Computed values

1. BaCaZr2O6 (space group Amm2): GGA-PBEsol lowest optical phonon at the zone centre (negative if imaginary) -96.01 cm⁻¹, mean electronic relative permittivity 4.681, long-wavelength refractive index (mean over directions) 2.164
2. HfNiPb (space group F-43m): GGA-PBEsol lowest optical phonon at the zone centre (negative if imaginary) 143.5 cm⁻¹
3. TiAlCo₆ (space group P4/mmm, #123): GGA-PBE volume 11.5 Å³/atom
4. BiIn₂GaO₆ (space group R3, #146): vdW-DF volume 13.8 Å³/atom
5. ordered GeSe₀.₅Te₀.₅ (space group R3̄m, #166), at 0.5 GPa: GGA-PBE change in volume -0.923 %
6. In₂Al₂BN₅ (space group R3m, #160): GGA-PBE mean electron mass 0.15 m_e
7. beta-germanium nitride (space group P6₃/m, #176): GGA-PBEsol lattice constant a 8.050 Å, lattice constant c 3.082 Å, density 5.258 g/cm³, mean distance to the nearest neighbour 1.836 Å, shortest distance from Ge to its first shell of neighbours 1.833 Å, longest distance from Ge to its first shell of neighbours 1.848 Å; vs lab value: a = 8.028, c = 3.077 Å (β); Ge3N4 (rhombohedral, R-3): density 5.25 g/cm³ (pycnometry)
8. ordered Ba₂ZnAs₀.₅P₀.₅Bi (space group Cm, #8): PBE+D3(BJ) mean electron mass 0.47 m_e
9. Pb₃SnTe₄ (space group P4/mmm, #123): revPBE calculated band gap 0.49 eV
10. ordered NaTa₀.₅Nb₀.₅O₃ (space group R3, #146), (0001) biaxial strain, ε = +2%: HSE06@PBE calculated smallest direct gap 4.534 eV
11. InF3 (space group Pm-3m): PBE0 calculated smallest direct gap 7.578 eV; vs lab value: InF3 (R-3c): band gap 8.2 eV
12. Co₃Ge₂ (space group P6̄m2, #187): PET-OMat-S (machine-learned potential) energy of formation -0.10 eV/atom
13. Ti₂ZrMoGe₄ (space group C2/m, #12): r²SCAN volume 17.8 Å³/atom
14. 1T-palladium ditelluride, at 4 GPa: LAK volume 24.9 Å³/atom; vs lab value: PdTe2 (P-3m1) at ambient pressure: volume 23.90 Å³/atom (113 K, diffraction)
15. WMoTe4 (space group P-6m2), at 1.5 GPa: rev-vdW-DF2 (remark: without LO-TO splitting) top optical phonon 286 cm-1
16. ZrGeO4 (space group Cmmm): TPSS hole mass (harmonic mean over directions) 1.705 m_e